Formula	Space group	System	Functional	Remark	Result	expt.
beta-ZrNCl	-	-	DFT-HSE06	-	computed least direct gap 3.17 eV	smallest direct gap = 3.4 eV (at an unstated temperature, by optical absorption)
LiRhIn₂ (110)	Fm3̄m, No. 225	-	DFT-PBEsol	-	surface energy 1.0 J/m2	-
B₄C	Cm, No. 8	-	r²SCAN, without spin-orbit coupling, over all directions	-	electron effective mass 0.69 m_e	-
TiV2O7	Pa-3	In on Ti's site	the study of a defect (r²SCAN, along one configuration coordinate)	-	width of the defect's emission band at half its height, at 300 K 0.63 eV; defect's Huang-Rhys factor 11.4	-
tetragonal TlInTe₂ (310)	I4/mcm, No. 140	-	r²SCAN+rVV10	-	surface energy 0.4 J/m2	-
Sb₂AsTe	R3̄m, No. 166	-	r²SCAN+rVV10	-	formation energy 0.0 eV/atom	-
SrTaSe3	P63/mmc	(10-10) surface	r²SCAN+rVV10	-	surface energy 0.3 J/m2	-
gamma-Ni₃₁Si₁₂	-	Beᵢ center	DFT-r2SCAN	-	change of the cell's net moment with one Be atom added 0.00 μB	-
Hg2CdS3	Cc	(010) surface	r²SCAN+rVV10	perhaps lowered by a distortion	surface energy 0.5 J/m2	-
ureyite (NaCrSi₂O₆)	-	-	HSE06 (on a learned potential's structures, which DFT didn't relax again where its forces were small, with any size correction from that potential's own relaxations, and in HSE06's lattice)	-	migration barrier for interstitial Cu along the easiest path, by HSE06 1.294 eV	-
Zn₂GeTe₄ (101)	I4̄2m, No. 121	-	r²SCAN+rVV10	-	surface energy 0.4 J/m2	-
SrLuCuS3	Cmcm	-	DFT-HSE06	-	computed least direct gap 2.54 eV; density 5.50 g/cm³; energy above competing phases -45 meV/atom	-
Cu₂MgSnTe₄	I4̄2m, No. 121	-	r²SCAN+rVV10	-	density 5.48 g/cm³; energy above competing phases 28 meV/atom; cohesive energy 3.28 eV/atom	-
Pt₂CuAl (221)	P4/mmm, No. 123	-	DFT-r2SCAN	-	work function 4.7 eV	-
Co₇ZnSi₁₆	Fm3̄m, No. 225	-	DFT-r2SCAN	-	volume 13 Å³/atom	-
W₄GaC₂	Cmcm, No. 63	-	DFT-r2SCAN	-	magnetic moment 0.0 μB/atom	-
Sc₂NH	P3m1, No. 156	-	DFT-PBEsol	-	shear modulus 73 GPa; Young's modulus 183 GPa	-
LiMg₁₅	P6̄m2, No. 187	-	DFT-r2SCAN	-	volume 22 Å³/atom	-
ordered In₀.₅Al₀.₅N	Pna2₁, No. 33	V_In center	r²SCAN, against HSE06's band edges	-	defect's donor level, below the conduction-band bottom 2.04 eV; defect's acceptor level, above the valence-band top 1.69 eV; defect's deepest level, from the nearer band edge 1.09 eV	-
Sc₃IrSi₃ (101)	Pnma, No. 62	-	DFT-r2SCAN	-	surface energy 1.6 J/m2	-
TbSbTe	Pnma, No. 62	-	DFT-r2SCAN	-	formation energy -1.3 eV/atom	-
Mg2ZnSeS2	Cmc21	(110) surface	r²SCAN+rVV10	-	semilocal electron affinity 3.26 eV; semilocal ionisation energy 6.64 eV	-
BaSc₂O₂ (105)	I4/mmm, No. 139	-	r²SCAN+rVV10	perhaps lowered by a distortion	surface energy 0.8 J/m2	-
Zr₅Si₄ (120)	Pnma, No. 62	-	DFT-r2SCAN	-	work function 3.7 eV	-